Calculated properties

[DFT-PBE] Hg5S4Se [R3m] (remark: doubtful: it includes the strain energy of another functional's geometry): ΔE_f = -0.2 eV per atom
[PET-OMAD-S (machine-learned potential)] SnPbSTe [R3m], at 0.5 GPa (remark: without LO-TO splitting): highest phonon wavenumber at q = 0 (without LO–TO splitting) = 166 1/cm
[DFT-PBE] ZrTa3Nb4N8 [P3m1], -0.75% biaxial strain in the (0001) plane: length of lattice vector a = 2.976 Å, unit-cell edge length c = 22.45 Å, density ρ = 10.78 g/cm^3, average nearest-neighbour interatomic distance = 2.205 Å, shortest Nb–neighbor distance in the first coordination shell = 2.174 Å, longest Nb bond length in the first coordination shell = 2.229 Å
[HSE06@PBE] Ga3AlO6 (gallium aluminum oxide) [Cm], +2% uniaxial strain along [001], other dimensions held: computed minimum vertical band gap = 4.382 eV [observed: Al0.5Ga1.5O3 (alloy, monoclinic beta, C2/m): band gap 5.15 eV (film, XPS energy loss onset)]
[DFT-PBE] CuZnAlBi2 [Pmmm]: density ρ = 8.020 g/cm^3, average nearest-neighbour interatomic distance = 2.758 Å, length of lattice vector a = 3.104 Å, unit cell dimension b = 3.989 Å, unit-cell edge length c = 9.596 Å, Bi-site bond length averaged over the 6 nearest neighbours = 3.037 Å
[PET-OMat-S (machine-learned potential)] Ca2CuNiO6 (calcium copper nickel oxide) [P4/mmm]: cell volume per atom = 11 Å3/atom
[GFN1-xTB (tight binding)] InGaN2 (indium gallium nitride) [P3m1], +1% biaxial strain in the (10-10) plane: strain energy per atom = 1.458 meV per atom, average in-plane stress (tensile positive) = 1.552 GPa
[r2SCAN+D4] CuGaSiO4 [Cc], -1% biaxial strain in the (001) plane: cell volume per atom = 11 Å3/atom
[AM05] Al3In2P2As3 [R3m]: conduction-band effective mass = 0.09 m_e
[PET-MAD-S 1.6+D3(BJ) (machine-learned potential)] ZnS (zinc sulfide) [P6222]: bulk modulus B_0 = 91 GPa [observed: ZnS (phase not stated): bulk modulus 77.6 GPa]
[DFT-PBEsol] Ga2NP [R-3m]: density of states within about 0.2 eV of the Fermi energy = 0.275 states/eV per atom, mean magnitude of the group velocity on the Fermi surface = 8.810 10⁵ m/s
[DFT-PBEsol] akimotoite (MgSiO3) [R-3], at 2.5 GPa: cell volume per atom = 9 Å3/atom [observed: MgSiO3 (R-3) at ambient pressure: volume 8.75 Å³/atom (diffraction)]
[DFT (LDA)] MoPb2 [P6222] (remark: without LO-TO splitting): highest phonon wavenumber at q = 0 (without LO–TO splitting) = 163 1/cm
[rev-vdW-DF2] SnBr2 (tin bromide) [Pnma], -3.6% biaxial strain in the (001) plane: cell volume per atom = 30 Å3/atom
[DFT-PBE] intermetallic Mg4MnRh [P6222]: cell volume per atom = 19 Å3/atom
[DFT-r2SCAN] HfTaTi2O8 [Pmmm], +1% biaxial strain in the (001) plane: largest on-site spin moment = 0.494 Bohr magnetons, average in-plane stress (tensile positive) = 5.598 GPa